First-principles data

compound, space group, case, observed, method, remark, result
tetragonal ordered In0.4Al0.6P0.2As0.8, I-4m2, pressurized to 6 GPa, -, r2SCAN, -, minimum optical phonon frequency ω_min at the Γ point (imaginary modes negative) 46.26 cm^-1; average ε_∞ 8.866; long-wavelength index of refraction (isotropic average) 2.978
orthorhombic KNa2H3, Immm, -, -, RS-DDH+SOC, -, calculated energy band gap 5.47 eV
trigonal MgCd5S3Se3, P3m1, -, -, PET-MAD-S 1.6+D3(BJ) (machine-learned potential), -, incompressibility 56 GPa
monoclinic BaSr4N2O2, C2/m, -, -, MACE-MPA-0 (machine-learned potential), -, minimum optical phonon frequency ω_min at the Γ point (imaginary modes negative) -46.69 cm^-1
orthorhombic Ti3GeO8, Pmmm, -, -, r2SCAN, -, density 4.692 g cm⁻³; average nearest-neighbor distance 1.927 Å; a-axis length 2.924 Å; unit-cell parameter b 6.444 Å; cell parameter along the c axis 6.464 Å; average distance from Ti to its 6 nearest neighbors 1.951 Å
trigonal Co2Al2Si, P-3m1, -, -, LDA, -, E_form -0.58 eV/atom
trigonal In4NAs3, P3m1, pressurized to 1.5 GPa, -, PBEsol, -, atomic volume 24.2 Å^3/atom
triclinic Sn4S7O, P1, -, -, PBEsol, -, density 3.770 g cm⁻³; average nearest-neighbor distance 2.291 Å; a-axis length 6.013 Å; unit-cell parameter b 6.031 Å; cell parameter along the c axis 8.698 Å
tetragonal Ba3In2O6, I4/mmm, -, -, HSE12, -, calculated lowest direct band-gap energy E_dir 3.346 eV
tetragonal ordered In0.75Ga0.25Sb, I-42m, -, -, PBEsol, -, elastic modulus C44 29.44 GPa; Poisson's ratio (Voigt–Reuss–Hill average) 0.283; empirical Vickers hardness estimate 3.425 GPa; polycrystalline longitudinal sound velocity 3.638 km s⁻¹; transverse elastic wave velocity in the polycrystal 2.002 km s⁻¹; Debye temperature from elastic wave velocities 207.0 K
trigonal PtNiCuAl3, P3m1, +1.2% [1-100] uniaxial strain, -, MACE-MPA-0 (machine-learned potential), -, E(ε) − E(0) 0.305 meV atom⁻¹; tension-positive uniaxial stress 0.593 GPa
monoclinic InB3P2Sb2, C2, -, -, HSE06, doubtful: it includes the strain energy of another functional's geometry, E_form 0.18 eV/atom
orthorhombic Ta3TiSi8, C222, -, -, PBEsol, -, atomic volume 14.2 Å^3/atom
trigonal Ge5SnS5Te, P3m1, -2.4% equibiaxial strain in (0001), -, HSE06, doubtful: so small a gap may close between the k-points, calculated energy band gap 0.06 eV
tetragonal SrAg2PbS4, I-42m, +0.75% [100] uniaxial strain, -, HSE06, -, calculated energy band gap 0.00 eV
monoclinic Sr2YSbO6, C2/m, -, -, G0W0+BSE, -, E_b (lowest direct exciton) 0.785 eV; BSE refractive index at 589 nm 1.910
BaSrMo2O8, Pm, "+1.6% biaxial strain in the (100) plane, other dimensions held", "BaSrMo2O8 (alloy, I41/a): band gap = 4.71 eV (nanostructure, UV-visible absorption)", HSE06, -, calculated lowest direct band-gap energy E_dir 5.689 eV; E(ε) − E(0) 2.537 meV atom⁻¹; average of the two in-plane principal stresses (tension taken as positive) 1.476 GPa
Ga4N2PAs, I-42m, -, -, HISS, without LO-TO splitting, top zone-centre optical mode 548 cm^-1
monoclinic Co2Ni4Pt3, C2/m, -, -, EAM (force field), -, modulus of rigidity (Hill average) 57.98 GPa; isotropic Young's modulus in the Voigt–Reuss–Hill (VRH) scheme 157.6 GPa; ω_max(Γ) of the simulation cell 279.4 cm^-1; mixing energy relative to Ni2Pt and Co2Pt in the P-3m1 structure 1.224 meV atom⁻¹; Poisson's ratio (Voigt–Reuss–Hill average) 0.359; polycrystalline longitudinal sound velocity 4.299 km s⁻¹
Ta7NbPt4, I4mm, -, -, r2SCAN+SOC, -, E_form -0.46 eV/atom
CoSn2, I4/mcm, -1.5% uniaxial strain along [110], -, LDA, -, DOS within ~0.2 eV of E_F 0.511 states/eV per atom; E(ε) − E(0) 2.491 meV atom⁻¹; tension-positive uniaxial stress -2.970 GPa
tetragonal Rh6CuNiAl4, I4/mmm, "(100) biaxial strain, ε_∥ = -2.25%, ε_⊥ = 0", -, PBEsol, -, DOS within ~0.4 eV of E_F 0.674 states/eV per atom; spin polarisation near the Fermi level -24.07 %; maximum spin magnetic moment on a single atom 0.862 μB; E(ε) − E(0) 22.55 meV atom⁻¹; average of the two in-plane principal stresses (tension taken as positive) -13.24 GPa
orthorhombic titanium trialuminide (TiAl3), Pmmm, -, "TiAl3 (I4/mmm): Debye temperature = 681 K (single crystal, 295 K, from elastic constants, ultrasonic velocities)", PBEsol, -, Debye temperature from elastic wave velocities 611.6 K
trigonal AgInRuH6, P312, -, -, PBEsol, -, minimum optical phonon frequency ω_min at the Γ point (imaginary modes negative) 62.37 cm^-1